DFT results

formula	space group	system	theory	remark	result	measured
antifluorite Rb2Se	Fm-3m	+2.4% biaxial strain in the (110) plane, other dimensions held	PBEsol+D3(BJ)	-	mean clamped-ion dielectric constant 3.376; isotropically averaged refractive index n(λ → ∞) 1.837	-
C	Fd-3m, No. 227	-	GGA-PBE	-	mean clamped-ion dielectric constant 5.822; isotropically averaged refractive index n(λ → ∞) 2.413; birefringence (ne − no) 0.000	electronic permittivity = 5.7 (diamond, from n squared), refractive index = 2.419 (diamond, 298 K); C (graphite, P63/mmc): size of the birefringence = 0.5 (single crystal)
Be3CS	P3m1	-	PBE+D2	-	mean clamped-ion dielectric constant 8.542	-
AlGaN2	P3m1, No. 156	(0001) biaxial strain, ε∥ = +3%, ε⊥ = 0	r²SCAN	-	mean clamped-ion dielectric constant 4.947; isotropically averaged refractive index n(λ → ∞) 2.224; birefringence (ne − no) 0.007	Al0.5Ga0.5N (alloy, P63mc): electronic permittivity = 4.4 (film, in the basal plane, infrared ellipsometry)
rock-salt LiH	-	-	GGA-PBE	-	mean clamped-ion dielectric constant 4.388	electronic permittivity = 3.6 (low temperature)
Ti2AlCuO6	R3, No. 146	(0001)-plane biaxial strain: -1.2%	r²SCAN	doubtful	mean clamped-ion dielectric constant 8.396; isotropically averaged refractive index n(λ → ∞) 2.898	-
CsBa2AsCl2	P-6m2	-	GGA-PBE	doubtful	mean clamped-ion dielectric constant 4.715	-
TiSrO3	Amm2, No. 38	-	GGA-PBEsol	-	mean clamped-ion dielectric constant 6.246; isotropically averaged refractive index n(λ → ∞) 2.499	TiSrO3 (cubic perovskite, Pm-3m): electronic permittivity = 5.1 (single crystal, ellipsometry), refractive index = 2.38 (at 633 nm, 298 K)
B2 RbI	-	-	GGA-PBEsol	-	mean clamped-ion dielectric constant 3.365	RbI (Fm-3m): electronic permittivity = 2.58 (290 K)
thortveitite-type Mg2As2O7	-	-	GGA-PBEsol	-	mean clamped-ion dielectric constant 3.250; isotropically averaged refractive index n(λ → ∞) 1.803	-
GaAl3As4	Amm2	-3% uniaxial strain along [100]	GGA-PBEsol	doubtful: the k-mesh, or the interpolation on it, may be too coarse	mean clamped-ion dielectric constant 10.41	-
Zn2HgCdS4	P3m1, No. 156	-	GGA-PBE	doubtful	mean clamped-ion dielectric constant 7.299; isotropically averaged refractive index n(λ → ∞) 2.702	-